Simulation summary

crystal; symmetry; case; method; remark; result; experiment
scandium bismuth telluride Sc₃Bi₂Te; P3̄m1; -; PET-OMAD-S (machine-learned potential); -; bulk modulus 64 GPa; -
SrNiRuSiGe; P-4m2; 2 + 2 superlattice; PBEsol; -; formation energy -0.6 eV per atom; -
indium niobium vanadium oxide In₂NbVO₈; Amm2; 1 + 1 superlattice; PET-OMAD-S (machine-learned potential); -; volume 14 Å³ per atom; -
delafossite CuInO2; R-3m; -; PBEsol; doubtful; hole mass (harmonic mean over directions) 3.083 m_e; -
VMoSe₂Te₂; P3m1; -; r2SCAN+rVV10; -; "density 6.689 g/cm³; mean distance to the nearest neighbour 2.601 Å; lattice constant a 3.456 Å; lattice constant c 26.89 Å; mean distance from V to its 6 nearest neighbours 2.563 Å"; -
intermetallic Ag₂Au; P3̄m1; -; r²SCAN; -; "lattice constant a 2.913 Å; lattice constant c 7.097 Å; density 13.14 g/cm³; mean distance to the nearest neighbour 2.889 Å; mean distance from Au to its 12 nearest neighbours 2.914 Å"; -
YInN; P3m1; 4 + 4 superlattice; PBEsol; -; volume 18 Å³ per atom; -
barium zinc oxide BaZnO₂; R3̄m; -; HSE06; -; "onset of strong absorption (10 per μm) 4.776 eV; reflectance at 589 nm 8.053 %; refractive index at 589 nm 1.792; extinction coefficient at 589 nm 0.000; refractive index at 193 nm 2.053; extinction coefficient at 193 nm 0.540"; -
delta-AuSn; P6₃/mmc; -; MS0; -; volume 22 Å³ per atom; volume 22.35 Å³/atom (diffraction)
CaMgZn2O2S2; P3m1; 1 + 1 superlattice; r²SCAN; -; formation energy -1.9 eV per atom; -
lanthanum gallium telluride LaGaTe₂; Pmn2₁; -; LDA+SOC; -; hole mass (harmonic mean over directions) 0.405 m_e; -
CaMgPN₃; Cm; 2 + 2 superlattice; r²SCAN; -; formation energy -1.2 eV per atom; -
intermetallic Mo₄Rh₂CoNi; Pmm2; 1 + 1 superlattice; r²SCAN; -; volume 14 Å³ per atom; -
Sr₃MgSe₂S₂; P4mm; 2 + 2 superlattice; WC; -; electron effective mass 0.41 electron masses; -
ordered RhAl₀.₅Ga₀.₅; R3̄m; 2 + 2 superlattice; PBEsol; -; density of states within about 0.4 eV of the Fermi level 0.409 states/eV per atom; -
lanthanum gold zinc germanide La₂AuZnGe₂; P6̄m2; -; optB88-vdW; -; density of states within about 0.4 eV of the Fermi level 0.662 states/eV per atom; -
ordered Hf₀.₅Ti₀.₅Cr₂; F4̄3m; 1 + 1 superlattice; r²SCAN; -; formation energy 0.1 eV per atom; -
intermetallic W₄Co; I4/m; -; PBEsol; -; formation energy 0.2 eV per atom; -
Ag₂Sb₂TeSe; Pmc2₁; 1 + 1 superlattice; MS-PBEl; -; calculated band gap 0.0 eV; -
sodium copper manganese telluride NaCuMnTe₂; P3m1; -; HSE06; -; volume 26 Å³ per atom; -
Sn3Te; P4/mmm; -; r²SCAN; -; formation energy 0.0 eV per atom; -
intermetallic W₄RuRhAg₂; Pmma; 2 + 2 superlattice; PET-MAD-S 1.6 (machine-learned potential); -; formation energy 0.5 eV per atom; -
Ti₂Pd₂SiGe; P2₁/m; 2 + 2 superlattice; r²SCAN; -; "mean distance from Si to its 9 nearest neighbours 2.579 Å; mean distance from Ge to its 9 nearest neighbours 2.622 Å"; -
ordered Al₀.₅Ga₀.₅; C2/m; 4 + 4 superlattice; SOGGA; -; density of states within about 0.4 eV of the Fermi level 0.372 states/eV per atom; -